Computed values

Calculations on F6 N1 O2 Ru1 (space group Cmmm, No. 65) (pressurized to 6 GPa) with rVV10 yield a calculated band gap of 1.07 eV.
Calculations on P1 Rb1 S2 (space group Cc, No. 9) with DFT-HSE06 yield a calculated band gap of 2.74 eV.
Experimentally, SnS2 (P-3m1) has a band gap of 2.1 eV (berndtite). With HSE06+D3, we obtain for 2H-tin(IV) sulfide a calculated band gap of 2.48 eV.
Calculations on S3 Se2 Te1 Zn6 (space group P3m1, No. 156) (+1.5% biaxial (0001) strain at constant perpendicular cell length) with vdW-DF3-opt1 (remark: doubtful: the gap is so narrow that the bands may be crossed or inverted) yield a calculated band gap of 0.11 eV.
Calculations on B5 N4 Sb1 (space group I-4m2, No. 119) with DFT-HSE06 yield a calculated band gap of 0.00 eV.
In experiments on unstrained GaSb (sphalerite, F-43m), the band gap is 0.7 eV. With DFT-PBEsol, we obtain for gallium antimonide (ε_biax = +1.5% in the (110) plane) a calculated band gap of 0.00 eV.
Calculations on strontium hexafluoroplumbate (space group P312, No. 149) with DD-r²SCANH yield a calculated band gap of 9.27 eV.
Calculations on Ag5 Sn1 (space group P2/m, No. 10) with HISS yield a calculated band gap of 0.00 eV.
With DFT-HSE06, we obtain for Cd1 Se3 Te2 Zn4 (space group Imm2, No. 44) a calculated band gap of 1.75 eV.
Calculations on Mo1 Ni3 (space group Pm-3n, No. 223) with OFR2 yield a calculated band gap of 0.00 eV.
With DFT-HSE06, we obtain for NaIn2Cl3 (space group Immm) a calculated band gap of 2.07 eV.
With DFT-r2SCAN, we obtain for C4 Si2 Ta1 Ti5 (space group P3m1, No. 156) a calculated band gap of 0.00 eV.
Calculations on Ag1 In1 Ni2 (space group P6_3/mmc, No. 194) with DFT-PBEsol yield a calculated band gap of 0.00 eV.
Calculations on As3 Sc1 Se4 Te2 (space group Cm, No. 8) (constrained to the ScSb3Se4Te2 lattice) with mTASK yield a calculated band gap of 0.98 eV.
Calculations on Br1 Cs2 F5 K1 Mo1 (space group I4mm, No. 107) (+3% biaxial (001) strain at constant perpendicular cell length) with DFT-HSE06 yield a calculated band gap of 3.55 eV.
With HISS, we obtain for As3 La6 P1 (space group Cm, No. 8) (uniaxially strained by +1.5% along [100], zero transverse strain) a calculated band gap of 0.00 eV.
When unstrained BeSe (F-43m) is measured, the band gap is 4.2 eV. Calculations on beryllium selenide (space group P4/nmm, No. 129) (uniaxial [100] strain of -0.5%) with AK13 yield a calculated band gap of 4.06 eV.
As measured, SnS (alpha-SnS, orthorhombic Pnma) has a band gap of 1.05 eV. Calculations on tin(II) sulfide (space group Cmc2_1, No. 36) with DFT-HSE06 yield a calculated band gap of 1.39 eV.
Calculations on In1 K1 O2 (space group R-3m, No. 166) with SCAN yield a calculated band gap of 2.77 eV.
Calculations on Ca2Rh3Li (space group R-3m) with DFT-HSE06 yield a calculated band gap of 0.00 eV.
Calculations on aluminum orthovanadate (space group P2/c, No. 13) (pressurized to 3 GPa) with LAK yield a calculated band gap of 1.89 eV.
Calculations on ZnMn2SnO6 (space group R3) with DFT (LDA) (remark: doubtful: the gap is so narrow that the bands may be crossed or inverted) yield a calculated band gap of 0.02 eV.
Calculations on Li1 Na1 Se3 Zr1 (space group C2/m, No. 12) (ε_biax = -1.6% in the (001) plane) with DD-RSH-CAM yield a calculated band gap of 2.03 eV.
Calculations on Mo1 Te8 Ti1 W2 (space group P-6m2, No. 187) (uniaxial [11-20] strain of +0.75%) with HISS (remark: doubtful) yield a calculated band gap of 0.22 eV.